With r²SCAN+D4, we obtain for a 2D sheet of Ca₂SCl₂ (space group R3̄m) (thickness of 3 layers) an electron affinity of 3.2 eV.
With LDA, we obtain for a 2D sheet of Ge₈S₃Se₃Te₂ (space group Cm) (thickness of 2 layers) (remark: doubtful) an electron affinity of 3.9 eV.
Calculations on the (001) surface plane of LaAs₂ (lanthanum diarsenide) (space group P2₁/c) (slab thickness = 15.2 Å) with MS-B86bl yield an electron affinity of 3.1 eV.
With PBEsol, we obtain for In₄GaAs₂Sb₃ (100) (space group Imm2) (slab thickness = 8.9 Å) an electron affinity of 4.0 eV.
With PBEsol, we obtain for RbH₂OF (010) (space group Pnma) (slab thickness = 6.2 Å) an electron affinity of 1.3 eV.
Calculations on Al₄P₂AsSb (112̄0) (space group P3m1) (slab thickness = 4.0 Å) with PBEsol+D3(BJ) yield an electron affinity of 3.8 eV.
With r²SCAN+D3(BJ)-ATM, we obtain for the (010) surface plane of CaNb₂O₆ (calcium metaniobate) (space group C2/m) (slab thickness = 7.6 Å) an electron affinity of 2.8 eV.
Calculations on Hg₂ZnO₃ (100) (space group Cmc2₁) (slab thickness = 15.8 Å) with EV93 yield an electron affinity of 4.2 eV.
With PBEsol, we obtain for Cd₂HgS₂Se (010) (space group Imm2) (slab thickness = 8.4 Å) an electron affinity of 4.6 eV.
With r2SCAN, we obtain for CsNaPtAs₂ (100) (space group Cmcm) (slab thickness = 13.6 Å) an electron affinity of 2.1 eV.
Calculations on a film, in (101̄0) orientation, of NaSrBi (film thickness ~7 Å, plane indexed on the ordered lattice, Ca replacing the outermost Sr atoms) with HISS+SOC yield an electron affinity of 3.1 eV.
With r2SCAN, we obtain for the (010) surface of In3GaPAs3 (space group Cm) (8.4 Å film) an electron affinity of 3.9 eV.
Calculations on a 2D sheet of ScSb₃Se₄Te₂ (space group Pm) (thickness of 2 layers) with rVV10 (remark: doubtful) yield an electron affinity of 4.0 eV.
With HSE06, we obtain for GaAl₂AsSb₂ (010) (space group Cm) (slab thickness = 8.5 Å) an electron affinity of 3.9 eV.
Calculations on GaSiO₃ (112̄0) (space group P3̄1m) (slab thickness = 4.7 Å) with WC (remark: doubtful: the cells may differ in a second way, such as a distortion that only some of them made, so their differences needn't come from the stated change) yield an electron affinity of 3.6 eV.
With HISS, we obtain for the (11-20) surface of Li2YO6I (space group R-3) (10.3 Å film) an electron affinity of 4.3 eV.
Calculations on the (11-20) surface of SrCrF6 (space group R-3m) (3.6 Å film) with MS0 yield an electron affinity of 6.7 eV.
With r2SCAN, we obtain for ZB indium monophosphide (110) (slab thickness = 10.4 Å) an electron affinity of 4.0 eV. When it is measured, the electron affinity is 4.4 eV ((110) face, derived from the photoelectric threshold).
With HSE06+D3(BJ), we obtain for a 2D sheet of Sn₄SSe₇ (space group Cm) (1L nanosheet) (remark: doubtful) an electron affinity of 5.0 eV.
Calculations on the (100) surface of Cu2InAlTe4 (space group I-4) (12.2 Å film) with HISS+SOC yield an electron affinity of 3.5 eV.
With r2SCAN, we obtain for YCuOSe (100) (space group P4/nmm) (slab thickness = 3.8 Å) an electron affinity of 2.9 eV.
Calculations on Cs₂LiSb (010) (space group Cmcm) (slab thickness = 8.7 Å) with HSE06 yield an electron affinity of 1.0 eV.
Calculations on orthorhombic lanthanum yttriate (001) (slab thickness = 11.7 Å) with HSE06 yield an electron affinity of 1.4 eV.
With TASK, we obtain for a sheet of HfS2Br2 an electron affinity of 3.8 eV.